First-principles data

CSn₃O₈ [R3m, No. 160] by PBEsol (remark: doubtful) → harmonic average of the effective mass of holes over crystal directions 4.002 m0
wurtzite GaN, biaxially strained by -1.5% in the (112̄0) plane by GFN1-xTB (tight binding) → strain energy per atom 3.739 meV atom⁻¹, average in-plane stress (σ_xx + σ_yy)/2 (tensile > 0) -3.121 GPa
Pb₂SnLa [P4/mmm, No. 123] by r2SCAN → volume per atom 29.4 Å³/atom
SnSi₂Ge₃ [P3m1, No. 156], uniaxial [0001] strain of +1% by r2SCAN → volume per atom 23.8 Å³/atom
GaAlBSb3 [C2221] by WC → harmonic average of the effective mass of holes over crystal directions 0.108 m0
LaNiZn2 [Cmmm], +3.6% uniaxial strain along [010], other dimensions held by PBEsol → mean NN distance 2.642 Å, shortest La nearest-neighbour distance 3.098 Å, longest La–neighbour distance in the first coordination sphere 3.489 Å
HfPtSSe3, sheet by HSE06 → theoretical energy gap 1.27 eV
AuAl2Bi2 [C2/c], -0.5% uniaxial strain along [001] by PBEsol → longest Al–neighbour distance in the first coordination sphere 2.596 Å, mean lateral strain ε_lat 0.149 %
PbSnBa₂O₆ [Fm3̄m, No. 225] by HSE06 → theoretical minimum direct band gap 0.310 eV
Li₇InO₄ [C2/m, No. 12] by PBE → theoretical energy gap 0.76 eV
SnSeN₂S [I4̄m2, No. 119] by PET-OMat-S (machine-learned potential) → lowest q = 0 optical phonon frequency ν_opt (minus sign if imaginary) -60.95 cm⁻¹
ZrHfSeS₃O₂, free-standing 2D crystal, ε_biax = -1% in plane by PBEsol → conduction-band effective mass 0.82 m0
Re₄Y₂SiGeC₂ [Amm2, No. 38], biaxially strained by +0.8% in the (001) plane by PBE → longest Y–neighbour distance in the first coordination sphere 3.404 Å, lattice strain Δd/d_0 of the (001) planes -0.664 %
Ga₅P₂AsSb₂ [Cm, No. 8], uniaxial [001] strain of -1.5% by PBEsol → theoretical minimum direct band gap 0.435 eV
TiZrMn₂O₆ [R3, No. 146], biaxially strained by +1.2% in the (0001) plane by rigid-ion Morse (force field) (remark: not the ground state) → strain energy per atom 2.906 meV atom⁻¹, average in-plane stress (σ_xx + σ_yy)/2 (tensile > 0) 3.257 GPa
AlCo₂Ti [P4/mmm, No. 123] by EAM (force field) → second-order elastic constant C11 175.8 GPa, second-order elastic constant C12 23.62 GPa, second-order elastic constant C13 114.0 GPa, second-order elastic constant C33 174.3 GPa, second-order elastic constant C44 67.38 GPa
VS₂, free-standing 2D crystal by r2SCAN → ionization potential (IP) 6.28 eV
Bi₄Mg₄SrBa [P3̄m1, No. 164], under uniaxial strain of +2.4% in the [11̄00] direction, other dimensions fixed by HSE06@PBE → theoretical energy gap 0.86 eV
Pb2ZrTiO6 [P4mm] by PBEsol → unit cell dimension a 3.994 Å, unit cell dimension c 8.414 Å, ρ_calc 8.036 g/cm^3, mean NN distance 2.066 Å, shortest Zr nearest-neighbour distance 1.972 Å, longest Zr–neighbour distance in the first coordination sphere 2.051 Å
MgZnS2 [R3m] by HSE06@PBE → theoretical energy gap 3.61 eV
CrTa₄C₅ [R3̄m, No. 166] by PBEsol (remark: doubtful) → net magnetization 0.17 μB/atom
Al₃In₃N₄P₂ [P3m1, No. 156], at p = 3 GPa by r2SCAN → near-Fermi-level density of states (DOS, window half-width ≈ 0.4 eV) 0.065 states/eV per atom
Li2SnMoO6 [R3] by PET-OMAD-S (machine-learned potential) (remark: without LO-TO splitting) → highest Γ-point phonon frequency 823 cm⁻¹
Mo₃NbTaAl [Cmm2, No. 35] by PET-OMat-S (machine-learned potential) → E_form -0.09 eV/atom
NbSTe [P6̄m2, No. 187] by PBE+D3(BJ) → volume per atom 21.5 Å³/atom
CoPdNi2Si8 [Cm], -0.8% biaxial strain in the (010) plane by PBEsol → near-Fermi-level density of states (DOS, window half-width ≈ 0.4 eV) 0.212 states/eV per atom, strain energy per atom 1.522 meV atom⁻¹, average in-plane stress (σ_xx + σ_yy)/2 (tensile > 0) -2.214 GPa
hexagonal BN by GW (G₀W₀@PBE) → theoretical energy gap 4.96 eV; vs lab value: band gap 6.4 eV (hexagonal, approximate)
Ge₂SiN₄ [I4̄2d, No. 122] by PBEsol → unit cell dimension a 6.758 Å, unit cell dimension c 6.638 Å, ρ_calc 5.026 g/cm^3, mean NN distance 1.779 Å, shortest Ge nearest-neighbour distance 1.858 Å, longest Ge–neighbour distance in the first coordination sphere 1.859 Å
Ti₂WHfO₈ [Cmmm, No. 65], under uniaxial strain of -3% in the [100] direction, other dimensions fixed by r2SCAN → mean NN distance 1.958 Å, shortest O nearest-neighbour distance 1.937 Å, longest O–neighbour distance in the first coordination sphere 2.092 Å
cubic ScLaO₃ by GW (G₀W₀@PBE) → theoretical minimum direct band gap 3.849 eV; vs lab value: ScLaO3 (Pnma): band gap 6.0 eV (onset of optical conductivity)
K2NiF4-type Ca₂SiO₄ by LDA (remark: doubtful: it includes the strain energy of another functional's geometry) → structural energy difference relative to the Pnma form 58.66 meV atom⁻¹
CuAlAsBr [I212121], +1.6% biaxial strain in the (001) plane, other dimensions held by PBE → mean NN distance 2.404 Å, shortest Al nearest-neighbour distance 2.430 Å, longest Al–neighbour distance in the first coordination sphere 2.533 Å